DFT results

With HSE06, we obtain for the (1 0 0) surface plane of tetragonal PNbS₄ (space group I4̄, tetragonal) (thickness t = 11.3 Å) (remark: doubtful: the cells may differ in a second way, such as a distortion that only some of them made, so their differences needn't come from the stated change) a calculated energy gap of 1.7 eV.
Calculations on rhombohedral ordered LiTa₀.₅Nb₀.₅O₃ (space group R3, rhombohedral) with GW (G0W0 from PBE) yield a calculated energy gap of 5.0 eV.
With LDA, we obtain for the (101̄0) surface plane of wurtzite zinc oxide (thickness t = 11.4 Å) a calculated energy gap of 0.9 eV. Experimentally, bulk ZnO (wurtzite, P63mc) has a band gap of 3.37 eV (bulk).
With HSE06@PBE, we obtain for monoclinic ordered Mg₀.₂₅Cd₀.₇₅Se₀.₅Te₀.₅ (space group Pm, monoclinic) a calculated energy gap of 1.3 eV.
With HSEsol, we obtain for In5P2AsSb2 (space group R3m) a calculated energy gap of 0.0 eV.
With PBE0, we obtain for Li2NbBiO6 (space group R3) a calculated energy gap of 3.5 eV.
Calculations on the (001) surface of HfZrO4 (space group P21/c) (10.8 Å film) with PBEsol yield a calculated energy gap of 3.5 eV.
With HSE06@PBE, we obtain for the (112̄0) surface plane of trigonal ordered In₀.₅Al₀.₅Sb (space group P3m1, trigonal) (thickness t = 8.9 Å) a calculated energy gap of 1.5 eV.
Calculations on the (100) surface of ZrTiO4 (space group P21) (14.5 Å film) with PBE yield a calculated energy gap of 2.5 eV. Experimentally, bulk ZrTiO4 (alloy, Pbcn) has a band gap of 3.65 eV (diffuse reflectance at room temperature).
With HSE06@PBE, we obtain for the (112̄0) surface plane of rhombohedral B₂CS (space group R3m, rhombohedral) (thickness t = 8.7 Å) a calculated energy gap of 1.4 eV.
Calculations on rhombohedral GeTiO₃ (space group R3̄, rhombohedral) with WC yield a calculated energy gap of 1.5 eV.
Calculations on the (0 0 1) surface plane of orthorhombic ordered Si₀.₅Ge₀.₅ (space group Pmma, orthorhombic) (d_slab = 22.2 Å, hydrogen termination) with HSEsol yield a calculated energy gap of 1.3 eV. In experiments on Si0.5Ge0.5 (alloy, amorphous), the optical gap is 1.43 eV (film, hydrogenated a-Si,Ge:H, about 50 at.% Ge, magnetron sputtered, Tauc plot).
Calculations on alpha-GeSe (space group Pnma) with HSE06@PBE yield a calculated energy gap of 1.1 eV. Experimentally, GeSe (Pnma) has a band gap of 1.2 eV (optical).
With r2SCAN, we obtain for ZrRuSi2 (space group Pmc21) a calculated energy gap of 0.0 eV.
Calculations on orthorhombic AlGaInSb₃ (space group Imm2, orthorhombic) with HSE06 yield a calculated energy gap of 1.0 eV.
Calculations on monoclinic ordered Cd₀.₇₅Hg₀.₂₅Se (space group Pc, monoclinic) with HSE06 yield a calculated energy gap of 1.1 eV.
With PBEsol, we obtain for the (100) surface of Sc4AlN5 (space group C2/m) (13.5 Å film) a calculated energy gap of 0.0 eV.
Calculations on a sheet of monoclinic ordered Sb₂S₁.₅Se₁.₅ (space group P2/m, monoclinic) (thickness of 3 layers) with HSE06@PBE yield a calculated energy gap of 0.5 eV. Measurements on Sb2S1.5Se1.5 (alloy, Pnma) find a band gap of 1.33 eV (nanostructure, optical absorption).
With PBE, we obtain for the (112̄0) surface plane of hexagonal CoMn (space group P6̄m2, hexagonal) (thickness t = 8.5 Å) (remark: doubtful) a calculated energy gap of 0.0 eV.
With PBEsol, we obtain for a (11-20) film of tantalum carbide (≈8 Å thick, Ta → V substitution at the outermost Ta sites) a calculated energy gap of 0.0 eV.
Calculations on antifluorite Mg2Sn (space group Fm-3m) with LDA yield a calculated energy gap of 0.0 eV. Measurements on it find a band gap of 0.21 eV (antifluorite, 298 K).
With HSE06@PBE, we obtain for scheelite-type hafnium germanate a calculated energy gap of 5.9 eV.
Calculations on a sheet of monoclinic ordered HfS₀.₅SeTe₀.₅ (space group Pm, monoclinic) (thickness of 2 layers) with LDA (remark: doubtful: the gap is so narrow that the bands may be crossed or inverted) yield a calculated energy gap of 0.0 eV.
With HSE06, we obtain for the (0 1 0) surface plane of orthorhombic AlGa₂SbAs₂ (space group Imm2, orthorhombic) (thickness t = 8.3 Å) a calculated energy gap of 1.4 eV.
With vdW-DF-cx, we obtain for the (112̄0) surface plane of trigonal ordered Hg₀.₅Zn₀.₅Se₀.₅Te₀.₅ (space group P3m1, trigonal) (thickness t = 4.3 Å) a calculated energy gap of 1.9 eV.
Calculations on CuPt-ordered Ga2PAs (space group R3m) with PBE0@PBE yield a calculated energy gap of 2.5 eV. In the lab, Ga2PAs (alloy, F-43m) shows a band gap of 2.0 eV (300 K).
Calculations on the (1 1 0) surface plane of tetragonal sodium carbide (space group I4₁/acd, tetragonal) (thickness t = 4.7 Å) with PBE yield a calculated energy gap of 3.7 eV.
Calculations on monoclinic ordered Sn₀.₁₂₅Si₀.₈₇₅ (space group C2/m, monoclinic) with PBE yield a calculated energy gap of 0.2 eV.
With PBE, we obtain for the (001) surface of LuTaO4 (space group P2/c) (5.2 Å film) a calculated energy gap of 3.2 eV.
With r2SCAN, we obtain for the (112̄0) surface plane of hexagonal NiPd (space group P6̄m2, hexagonal) (thickness t = 9.3 Å) a calculated energy gap of 0.0 eV.
Calculations on a sheet of monoclinic ordered Sn₀.₂₅Ge₀.₇₅S₀.₃₇₅Se₀.₆₂₅ (space group Pm, monoclinic) (1-layer slab) with HSE06@PBE yield a calculated energy gap of 1.5 eV.
With HSE06, we obtain for the (100) surface of Pb6S5Se (space group C2/m) (19.2 Å film) a calculated energy gap of 0.8 eV.